tetragonal phosphonium bromide (P4/nmm) (+4.5% shear strain between [100] and [001]) was studied in LDA (remark: without LO-TO splitting), where its top zone-centre optical mode equals 2303 cm^-1.
Within SG4, GeSi6C (P3m1) (+1.5% biaxial strain in the (0001) plane) (remark: without LO-TO splitting) is found to have a top zone-centre optical mode of 627 cm^-1.
Within PBEsol, thortveitite-type lutetium pyrosilicate (-3% biaxial strain in the (100) plane) is found to have a mean atomic volume of 12.1 Å3/atom. In experiments on unstrained Lu2Si2O7 (C2/m), the volume is 12.51 Å³/atom (293 K, diffraction).
Re2MoS5Se (Cm) was studied in SCAN+rVV10, where its mean atomic volume equals 18.5 Å3/atom.
Within HSE06, orthorhombic TiCuB (Cmcm) (-2.25% biaxial strain in the (001) plane) is found to have a mean atomic volume of 10.5 Å3/atom.
cubic MoZn7 (Fm-3m) was studied in HSE06, where its density of states within about 0.2 eV of the Fermi energy equals 0.248 states/eV per atom.
trigonal ScMn3Pb2 (P-3m1) was studied in MACE-MPA-0 (machine-learned potential) (remark: not the ground state), where its Debye temperature derived from elastic moduli equals 231.6 K.
cubic CdY3N (Pm-3m) was studied in HSEsol, where its mean atomic volume equals 21.9 Å3/atom.